Calculations on GeIn6Sr2 (space group P-3m1) with r2SCAN+SOC yield a calculated electronic band gap of 0.00 eV.
With RPA@r2SCAN, we obtain for H2ILa (space group R-3m) a formation enthalpy of -1.10 eV atom⁻¹.
With SOGGA, we obtain for Ca2LaO6Ta (space group R-3) a formation enthalpy of -3.12 eV atom⁻¹.
Calculations on Cu9GeIn2 (space group P4/mmm) with HSE06 yield a calculated electronic band gap of 0.00 eV.
Calculations on Co3Ru2 (space group P4/mmm) with r2SCAN yield a formation enthalpy of 0.20 eV atom⁻¹.
Calculations on As5Ga6N2Sb (space group Cm) with B1WC yield a calculated electronic band gap of 0.68 eV.
Calculations on AlGeO5Y (space group Pbam) (+1.12% [100]/[001] shear strain) with HSE06 yield a calculated electronic band gap of 5.91 eV.
With r2SCAN, we obtain for Al2Bi3O9Ru (space group P-3m1) a density ρ of 9.060 g/cm^3, an avg. NN distance rNN of 2.008 Å, a lattice parameter a of 5.346 Å, a unit cell dimension c of 6.857 Å and an average Al-site bond length (6 nearest neighbors) of 1.884 Å.
Calculations on C18H12N6NiS4 (space group P-1) with r2SCAN+rVV10 yield a volume per atom of 12.2 A^3/atom. Experiment gives it a volume of 12.39 Å³/atom (15 K, diffraction).
With SevenNet-0 (machine-learned potential), we obtain for I2KTl (space group R-3m) a formation enthalpy of -1.22 eV atom⁻¹.
With HSE06, we obtain for TaMo15 (space group Pm-3m) (+0.5% biaxial strain in the (001) plane) a volume per atom of 15.6 A^3/atom.
With r2SCAN, we obtain for CSi4 (space group Imm2) (under biaxial strain of +1.5% in the (001) plane) a lattice parameter a of 3.552 Å, a b-axis length of 17.89 Å, a unit cell dimension c of 4.990 Å, a density ρ of 2.604 g/cm^3, an avg. NN distance rNN of 2.063 Å and a minimum distance from C to its nearest neighbors of 1.921 Å.
With MACE-MPA-0 (machine-learned potential), we obtain for Cd12Ta (space group Im-3) a volume per atom of 22.8 A^3/atom.
Calculations on CsH2O8P2Sc (space group P21/c) (under uniaxial strain of +3% in the [100] direction) with r2SCAN+D3(BJ) yield a directionally averaged hole effective mass (harmonic mean) of 3.349 m₀, a strain energy Es of 3.191 meV per atom and a uniaxial stress (+ tensile, − compressive) of 2.727 GPa.
With PBEsol, we obtain for MnFe2Pt2Ni5 (space group P4mm) (-3.6% uniaxial strain along [001]) a volume per atom of 11.8 A^3/atom.
Calculations on Ba2YNbO6 (space group Fm-3m) (+1.6% biaxial strain in the (001) plane) with HSE06@PBE yield a calculated lowest direct band-gap energy E_dir of 4.766 eV. Experimentally, unstrained Ba2YNbO6 (Fm-3m) has a band gap of 3.8 eV (powder, diffuse reflectance).
Calculations on Al9Cu4Pt2 (space group P-3m1) (at the lattice parameters of Ni2Cu4Al9) with MS-PBEl yield a calculated electronic band gap of 0.00 eV.
With PBEsol, we obtain for CrGaRh (space group P3m1) (remark: doubtful) a volume per atom of 13.1 A^3/atom.
Calculations on CaMgFeGa2 (space group P4/mmm) with PBEsol (remark: not the ground state; doubtful) yield a formation enthalpy of -0.18 eV atom⁻¹.
Calculations on AsFO4Ti (space group C2/m) with HSE06 yield a calculated lowest direct band-gap energy E_dir of 4.929 eV.
With PBEsol, we obtain for AgAl6Co (space group R-3) a density ρ of 3.722 g/cm^3, an avg. NN distance rNN of 2.306 Å, a lattice parameter a of 5.076 Å, a unit cell dimension c of 19.71 Å and a d_avg (Al site to first-shell neighbours) of 2.273 Å.
With PET-OMat-S (machine-learned potential), we obtain for AgAu2Ni3Pb2 (space group Amm2) a Hill-averaged shear modulus GH of 11.50 GPa, a Young's modulus (Voigt–Reuss–Hill average) of 32.54 GPa, a Voigt-Reuss-Hill Poisson ratio ν_VRH of 0.415, a vL (polycrystal) of 2.561 km s⁻¹, a polycrystalline transverse sound velocity of 0.976 km s⁻¹ and an elastic-constant Debye temperature TD of 124.0 K.
With r2SCAN, we obtain for Cu2S2Se2SiZn (space group Fmm2) (pressurized to 8 GPa) a volume per atom of 17.9 A^3/atom.
With HSE06, we obtain for Al3B3N3P2Sb (space group P31m) (under biaxial strain of +0.75% in the (0001) plane) a perpendicular strain ε⊥ along the (0001) normal of -0.200 %.
With r2SCAN, we obtain for CdZnSiO4 (space group P2/m) a calculated lowest direct band-gap energy E_dir of 2.037 eV.
Calculations on AgAu6Pt (space group I4/mmm) with r2SCAN yield an elastic modulus C33 of 178.8 GPa, an elastic modulus C44 of 39.68 GPa, a Voigt-Reuss-Hill Poisson ratio ν_VRH of 0.423, a vL (polycrystal) of 3.284 km s⁻¹, a polycrystalline transverse sound velocity of 1.200 km s⁻¹ and an elastic-constant Debye temperature TD of 157.1 K.
Calculations on rhombohedral double perovskite Ba2BiO6Ta (pressurized to 6 GPa) with CHGNet 0.3.0 (machine-learned potential) yield a volume per atom of 15.5 A^3/atom.
Calculations on B4Mo (space group Immm) with HISS yield a DOS within ~0.2 eV of EF of 0.059 states/eV per atom, a Hill-averaged shear modulus GH of 279.8 GPa, a Young's modulus (Voigt–Reuss–Hill average) of 645.5 GPa, a Voigt-Reuss-Hill Poisson ratio ν_VRH of 0.154, a vL (polycrystal) of 11.08 km s⁻¹ and a polycrystalline transverse sound velocity of 7.087 km s⁻¹.
With PBEsol, we obtain for O6SnTa2 (space group C2/m) (under biaxial strain of -2.4% in the (001) plane) a directionally averaged hole effective mass (harmonic mean) of 1.597 m₀, a strain energy Es of 12.15 meV per atom and an average of the two in-plane principal stresses (tension taken as positive) of -5.410 GPa.
Calculations on BiLi (space group Pm-3m) with PBEsol yield a volume per atom of 22.6 A^3/atom.
Calculations on Cu2Sc3Zn (space group P4/mmm) with PBEsol yield a bulk modulus B of 93 GPa.
With N12, we obtain for CoFe3S6 (space group R-3) a volume per atom of 13.7 A^3/atom.